According to r2SCAN+U, Fe$_{4}$Li$_{7}$O$_{12}$ (P1, #1) has a net magnetic moment of 0.00 μB per atom.
At the DFT (r2SCAN) level, Zn2O(SeO4) (C2/c) (no spin) shows a calculated least direct gap of 1.99 eV.
At the DFT (r2SCAN) level, monoclinic MnSb$_{2}$S$_{4}$ shows a density of 4.10 g/cm³, an energy above competing phases of 3 meV/atom and a cohesive energy of 3.41 eV/atom. Experimentally, MnSb2S4 (Pnma) has a density of 4.512 g/cm³ (single crystal, 295 K, X-ray density, single-crystal X-ray diffraction).
According to HSE06, on the structure from r2SCAN+U, BaMg2Mo3O12 (R-3c) has an electronic permittivity in HSE06 of 2.75.
According to DFT (r2SCAN), PtI$_{3}$Cl (Cc, #9) has a density of 5.49 g/cm³, an energy above competing phases of 20 meV/atom and a cohesive energy of 2.43 eV/atom.
At the DFT (r2SCAN) level, lithium scandium tetrafluoride (P2/c, #13) shows a formation energy of -3.88 eV per atom.
At the DFT (r2SCAN) level, GaFeLa$_{2}$O$_{6}$ (Amm2, #38) shows a density of 5.81 g/cm³ and a cohesive energy of 5.97 eV/atom.
According to DFT (r2SCAN), CuHfLiP$_{2}$ (P3m1, #156) has a bulk modulus of 104 GPa.
At the r2SCAN+U level, ferrous oxide (Ama2, #40) shows a largest atomic moment of 3.45 μB, a magnetisation of 0.00 T and a lead of parallel spins over the best other order of -32 meV per magnetic atom. As measured, FeO (Fm-3m) has an ordered moment of 4.03 μB (for Fe, for the composition Fe₀.₉₉O, at 8 K, by neutron diffraction, on a powder).
At the DFT-PBE level, BiYBr$_{6}$ (Fdd2, #43) shows a density of 3.94 g/cm³, an energy above competing phases of 2 meV/atom and a cohesive energy of 3.22 eV/atom.
According to r2SCAN+rVV10, Ca2C3 (C2/m) has a formation energy of -0.30 eV per atom.
At the r2SCANh level, HgLa$_{3}$NaO$_{6}$ (R$\bar{3}$c, #167) shows a calculated band gap of 3.64 eV.